{"compound": "4Ha-NbSe2", "method": "DFT-LDA", "remark": "doubtful", "mean density of states in a window of roughly ±0.4 eV centred on EF [states/eV per atom]": 0.707}
{"compound": "W2MoGeSi5", "space_group": "P1", "method": "GGA-PBEsol", "mean density of states in a window of roughly ±0.4 eV centred on EF [states/eV per atom]": 0.144}
{"compound": "Ti3VC2N2", "space_group": "C2/m", "method": "DFT-LDA", "mean density of states in a window of roughly ±0.4 eV centred on EF [states/eV per atom]": 0.410}
{"compound": "KNaGa3", "space_group": "I4/mmm", "method": "r²SCAN", "mean density of states in a window of roughly ±0.4 eV centred on EF [states/eV per atom]": 0.133, "highest zone-center phonon frequency of the computed cell [cm⁻¹]": 307.2}
{"compound": "Hf4ZrN5", "space_group": "Immm", "system": "oxygen at the nitrogen position (site 3 of 3), dopant: O, 10%", "method": "rSCAN", "mean density of states in a window of roughly ±0.4 eV centred on EF [states/eV per atom]": 0.302}
{"compound": "hexagonal Mn3Sn", "space_group": "P6_3/mmc", "method": "r²SCAN", "mean density of states in a window of roughly ±0.4 eV centred on EF [states/eV per atom]": 0.745, "spin polarization near the Fermi level [%]": -49.18, "highest spin moment of any atom [μB]": 3.757, "observed": "ordered moment 3 μB (hexagonal, AB-stacked breathing kagome, for Mn, neutron diffraction)"}
{"compound": "GeSi3C3Sn", "space_group": "P3m1", "method": "r²SCAN", "mean density of states in a window of roughly ±0.4 eV centred on EF [states/eV per atom]": 0.103}
{"compound": "Pd2Si", "space_group": "Fm-3m", "method": "AM05", "remark": "doubtful: the average over energy may be far from the value at the Fermi level itself, and can even change the other way", "mean density of states in a window of roughly ±0.4 eV centred on EF [states/eV per atom]": 0.453}
{"compound": "Co3Fe", "space_group": "Pm-3m", "method": "DFT-LDA", "mean density of states in a window of roughly ±0.4 eV centred on EF [states/eV per atom]": 1.424, "spin polarization near the Fermi level [%]": -15.46, "highest spin moment of any atom [μB]": 2.231}
{"compound": "MoAlSi", "space_group": "P3212", "system": "Zn substituting for Al, 1 in 9", "method": "MS2", "mean density of states in a window of roughly ±0.4 eV centred on EF [states/eV per atom]": 0.416}
{"compound": "TiNb2Al8", "space_group": "C2/m", "method": "GGA-PBEsol", "mean density of states in a window of roughly ±0.4 eV centred on EF [states/eV per atom]": 0.466}
{"compound": "RuNi", "space_group": "R-3m", "system": "neutral vacancy on the ruthenium sublattice, 32-atom supercell", "method": "rSCAN", "mean density of states in a window of roughly ±0.4 eV centred on EF [states/eV per atom]": 1.394}
{"compound": "body-centered cubic Mo", "method": "GGA-PBE", "mean density of states in a window of roughly ±0.4 eV centred on EF [states/eV per atom]": 0.664}
{"compound": "TaMoC2", "space_group": "P-6m2", "system": "neutral hydrogen interstitial, 36-atom supercell", "method": "GGA-PBEsol", "mean density of states in a window of roughly ±0.4 eV centred on EF [states/eV per atom]": 0.465}
{"compound": "TiWN2", "space_group": "Cm", "system": "neutral antisite tungsten on the titanium sublattice (site 2 of 2), 24-atom supercell", "method": "MS2", "mean density of states in a window of roughly ±0.4 eV centred on EF [states/eV per atom]": 0.198}
{"compound": "Li2MgPb", "space_group": "Fm-3m", "system": "neutral Li vacancy, 32-atom cell", "method": "PBEsol+D3(BJ)", "remark": "doubtful", "mean density of states in a window of roughly ±0.4 eV centred on EF [states/eV per atom]": 0.252}
{"compound": "InGaB6Sb8", "space_group": "Amm2", "method": "GGA-PBE", "mean density of states in a window of roughly ±0.4 eV centred on EF [states/eV per atom]": 0.083, "mixing energy relative to InB3Sb4 and GaB3Sb4 in the Pmm2 structure [meV/atom]": 7.574}
{"compound": "Hf2CO", "space_group": "R-3m", "method": "revPBE", "mean density of states in a window of roughly ±0.4 eV centred on EF [states/eV per atom]": 0.267}
{"compound": "CaNi2Si2", "space_group": "I4/mmm", "system": "neutral vacancy on the nickel sublattice, 25-atom supercell", "method": "GGA-PBE", "mean density of states in a window of roughly ±0.4 eV centred on EF [states/eV per atom]": 0.587}
{"compound": "Nb3Cl8", "space_group": "P-3m1", "system": "neutral vacancy on the chlorine sublattice (site 4 of 4), 44-atom supercell", "method": "GGA-PBE", "remark": "doubtful", "mean density of states in a window of roughly ±0.4 eV centred on EF [states/eV per atom]": 0.301}
{"compound": "WTaS3Se", "space_group": "P3m1", "system": "neutral copper interstitial, 36-atom supercell", "method": "rVV10", "mean density of states in a window of roughly ±0.4 eV centred on EF [states/eV per atom]": 0.455}
{"compound": "Ga2AsSb", "space_group": "P3m1", "system": "S substituting for As, 11.1% S", "method": "r²SCAN", "mean density of states in a window of roughly ±0.4 eV centred on EF [states/eV per atom]": 0.148}
{"compound": "NbWSe3Te", "space_group": "P3m1", "system": "P substituting for Se (site 2 of 3), 1 in 12", "method": "PBE+D3(BJ)", "remark": "doubtful: the average over energy may be far from the value at the Fermi level itself, and can even change the other way", "mean density of states in a window of roughly ±0.4 eV centred on EF [states/eV per atom]": 0.470}
{"compound": "HfZr4N5", "space_group": "R-3m", "method": "revTPSS", "mean density of states in a window of roughly ±0.4 eV centred on EF [states/eV per atom]": 0.329}
{"compound": "AlNbCSi", "space_group": "R3m", "system": "neutral antisite aluminum on the silicon sublattice, 28-atom supercell", "method": "GGA-PBEsol", "mean density of states in a window of roughly ±0.4 eV centred on EF [states/eV per atom]": 0.287}
{"compound": "Li7Pb2", "space_group": "Cmmm", "system": "neutral Li-on-Pb antisite (next to 13 Li and 1 Pb), 36-atom cell", "method": "WC", "mean density of states in a window of roughly ±0.4 eV centred on EF [states/eV per atom]": 0.229}
{"compound": "Na2CdPb", "space_group": "F-43m", "system": "gallium at the cadmium position, substituted fraction x = 1/8", "method": "GGA-PBEsol", "mean density of states in a window of roughly ±0.4 eV centred on EF [states/eV per atom]": 0.256}
{"compound": "NiRu3Si8", "space_group": "Pm-3m", "method": "r²SCAN", "mean density of states in a window of roughly ±0.4 eV centred on EF [states/eV per atom]": 0.413}
{"compound": "NbWSe4", "space_group": "P-6m2", "method": "DFT-LDA", "mean density of states in a window of roughly ±0.4 eV centred on EF [states/eV per atom]": 0.420}
{"compound": "Nb4CP3", "space_group": "P3m1", "method": "r2SCAN+D3(BJ)-ATM", "mean density of states in a window of roughly ±0.4 eV centred on EF [states/eV per atom]": 0.460}
{"compound": "AlB2-type MnB2", "space_group": "P6/mmm", "method": "DFT-LDA", "mean density of states in a window of roughly ±0.4 eV centred on EF [states/eV per atom]": 0.314, "highest spin moment of any atom [μB]": 2.082, "observed": "ordered moment 2.6 μB (for Mn, by neutron diffraction)"}
{"compound": "HfZr2N3", "space_group": "I4/mmm", "system": "neutral N vacancy (next to 1 Hf and 5 Zr), 30-atom cell", "method": "rev-vdW-DF2", "mean density of states in a window of roughly ±0.4 eV centred on EF [states/eV per atom]": 0.333}